* Li2BiNbSe6 (P4/m), at 0.5 GPa: PBE density of states within about 0.2 eV of the Fermi level 0.344 states/eV per atom
* Ga3AlN2As2 (Cmm2), +1% biaxial strain in the (001) plane: LDA density of states within about 0.2 eV of the Fermi level 0.115 states/eV per atom
* Ti3Pb2S2 (R-3m): PBEsol density of states within about 0.2 eV of the Fermi level 0.794 states/eV per atom
* L12 Fe3Ga: LAK density of states within about 0.2 eV of the Fermi level 0.461 states/eV per atom, mean Fermi velocity 4.236 10⁵ m/s, spin polarisation near the Fermi level -23.36 %, largest spin moment on one atom 2.697 μB [expt.: Fe3Ga (Fm-3m): ordered moment 1.7 μB (for Fe)]
* PtNiAl2 (P4/mmm), applied [010]–[001] shear of +3.38%: PBE density of states within about 0.2 eV of the Fermi level 0.383 states/eV per atom, mean Fermi velocity 7.538 10⁵ m/s
* MoCo3 (Pm-3m): PBEsol density of states within about 0.2 eV of the Fermi level 0.856 states/eV per atom, mean Fermi velocity 2.390 10⁵ m/s, spin polarisation near the Fermi level -4.15 %, shear modulus (Hill average) 157.1 GPa, Young's modulus (Hill average) 398.8 GPa, elastic constant C11 444.9 GPa
* Co2PdNi2 (R-3m), at 10 GPa: r2SCAN density of states within about 0.2 eV of the Fermi level 1.040 states/eV per atom, spin polarisation near the Fermi level -73.16 %, largest spin moment on one atom 1.964 μB
* B2 CoFe (Pm-3m), +0.8% uniaxial strain along [001]: PBE density of states within about 0.2 eV of the Fermi level 0.680 states/eV per atom, mean Fermi velocity 3.996 10⁵ m/s, spin polarisation near the Fermi level -53.92 %, largest spin moment on one atom 2.804 μB, energy relative to the unstrained cell 0.424 meV/atom, uniaxial stress, positive in tension 1.457 GPa [expt.: unstrained CoFe (Pm-3m): ordered moment 2.9 μB (for Fe, ordered alloy, neutron diffraction and magnetometer)]
* ZrSeTe, two-dimensional (2D) nanosheet, isotropic in-plane strain of -1.5%: r2SCAN density of states within about 0.2 eV of the Fermi level 0.141 states/eV per atom, energy relative to the unstrained cell 5.137 meV/atom, mean in-plane stress, positive in tension -1.069 N/m
* copper thiogallate (CuGaS2) (P3m1): PBE (remark: doubtful: the average over energy may be far from the value at the Fermi level itself, and can even change the other way) density of states within about 0.2 eV of the Fermi level 0.131 states/eV per atom
* cubic SrRuO3 (Pm-3m): LDA (remark: not the ground state; doubtful) density of states within about 0.2 eV of the Fermi level 0.980 states/eV per atom, spin polarisation near the Fermi level 3.06 %, largest spin moment on one atom 0.138 μB [expt.: SrRuO3 (Pnma): ordered moment 1.4 μB (for Ru, neutron powder diffraction)]
* Ni3Fe (Pmmn): LDA density of states within about 0.2 eV of the Fermi level 0.944 states/eV per atom, spin polarisation near the Fermi level -60.86 %, largest spin moment on one atom 2.681 μB [expt.: Ni3Fe (Pm-3m): ordered moment 2.97 μB (for Fe, neutron diffraction)]
* ordered Sn0.875Si0.125 (Cm), +0.75% isotropic strain within the (001) plane: r2SCAN+D3(BJ) density of states within about 0.2 eV of the Fermi level 0.045 states/eV per atom
* MnFe (Pm-3m), -3% uniaxial strain parallel to [111]: LDA density of states within about 0.2 eV of the Fermi level 1.206 states/eV per atom, mean Fermi velocity 2.928 10⁵ m/s, spin polarisation near the Fermi level 52.88 %, largest spin moment on one atom 1.582 μB
* CuIn2Sn2 (C2/c), -3% uniaxial strain along [010]: PBE density of states within about 0.2 eV of the Fermi level 0.406 states/eV per atom
* Y2Re4SiGeC2 (Amm2), at 12 GPa: r2SCAN density of states within about 0.2 eV of the Fermi level 0.446 states/eV per atom
* GeSi2C2Sn (P3m1): r2SCAN density of states within about 0.2 eV of the Fermi level 0.280 states/eV per atom
* ordered Sn0.4Ge0.3Si0.3 (R3m), applied [11-20]–[0001] shear of +5.4%: PBE density of states within about 0.2 eV of the Fermi level 0.105 states/eV per atom, energy relative to the unstrained cell 7.020 meV/atom, shear stress 1.492 GPa
* TiNb2S4Se2 (P-3m1): r2SCAN+rVV10 density of states within about 0.2 eV of the Fermi level 0.460 states/eV per atom
* Cd3Al2Pb3C2 (P-6m2), at 3 GPa: PBEsol density of states within about 0.2 eV of the Fermi level 0.407 states/eV per atom
* TiMoNb3Ru5 (Pm), +2% uniaxial strain along [100]: r2SCAN density of states within about 0.2 eV of the Fermi level 0.662 states/eV per atom
* PbGe5 (I-4m2): revTPSS density of states within about 0.2 eV of the Fermi level 0.099 states/eV per atom
* TaW2MoP4 (Amm2): BLYP density of states within about 0.2 eV of the Fermi level 0.384 states/eV per atom
* Bi7As3 (Cm), -1% biaxial strain in the (010) plane: PBE (remark: doubtful) density of states within about 0.2 eV of the Fermi level 0.139 states/eV per atom